In experiments on LaTaN2O (alloy, Imma), the band gap is 2.0 eV (optical measurement). Within DFT (PBEsol), tetragonal LaTaN2O (space group P4mm) is found to have a calculated smallest direct gap of 0.995 eV.

Within HSEsol, rhombohedral RbBiCl6 (space group R-3m) is found to have a calculated smallest direct gap of 1.876 eV.

Within HSE06 hybrid DFT, monoclinic ordered Cs1.5K0.5AgAs (space group Pm) (lattice fixed to that of Cs3KAg2P2) is found to have a calculated smallest direct gap of 1.595 eV, a hole mass (harmonic mean over directions) of 1.577 m_e, a shear modulus (Hill average) of 8.22 GPa, a Young's modulus (Hill average) of 21.96 GPa, a Poisson's ratio (Hill average) of 0.336 and a longitudinal speed of sound in a polycrystal of 2.610 km/s.

Within r2SCAN meta-GGA, monoclinic Mg2LuSbO6 (space group C2/m) is found to have a calculated smallest direct gap of 3.241 eV.

Experimentally, Ba2BiTaO6 (R-3) has a band gap of 3.2 eV (film, 40 nm, optical absorption). monoclinic Ba2BiTaO6 (uniaxially strained by +1.5% along [001], zero transverse strain) was studied in CAM-B3LYP, where its calculated smallest direct gap equals 6.430 eV and its median energy of the optical transitions equals 11.37 eV.

In experiments on BiSCl (SbSI type, Pnma), the band gap is 1.89 eV. BiSCl (space group P3m1) was studied in HSEsol, where its calculated smallest direct gap equals 2.278 eV.

As measured, Ca3SiO (Pnma) has a band gap of 0.87 eV (powder, diffuse reflectance). Within HSE06 hybrid DFT, Ca3SiO (space group Pnma) is found to have a calculated smallest direct gap of 0.651 eV.

In the lab, unstrained CaAl2S4 (Fddd) shows a band gap of 4.83 eV (single crystal, 13 K, optical absorption). Within evGW0@r2SCAN, tetragonal CaAl2S4 (space group I422) (+1.6% uniaxial strain parallel to [100]) (remark: doubtful: the step to a band edge, which was taken from another method's bands, may not hold here) is found to have a calculated smallest direct gap of 5.678 eV.

Within LC-ωPBE, Ga5Al3TeSe7 (space group P3m1) (-2.25% biaxial strain in the (0001) plane, other dimensions held) is found to have a calculated smallest direct gap of 5.976 eV.

In the lab, unstrained CuAlS2 (chalcopyrite, I-42d) shows a band gap of 3.49 eV (300 K, direct, electroreflectance). Within DFT (PBEsol), chalcopyrite CuAlS2 (space group I-42d) (+2.25% shear strain between [100] and [001]) is found to have a calculated smallest direct gap of 1.694 eV.

hexagonal Mg2Sc2O5 (space group P6_3/mmc) (-3% uniaxial strain parallel to [1-100]) was studied in HSE06 hybrid DFT, where its calculated smallest direct gap equals 5.146 eV, its energy relative to the unstrained cell equals 5.310 meV/atom and its uniaxial stress, positive in tension equals -4.452 GPa.

trigonal MgPbSnS3 (space group P3m1) was studied in evGW0@r2SCAN, where its calculated smallest direct gap equals 1.014 eV.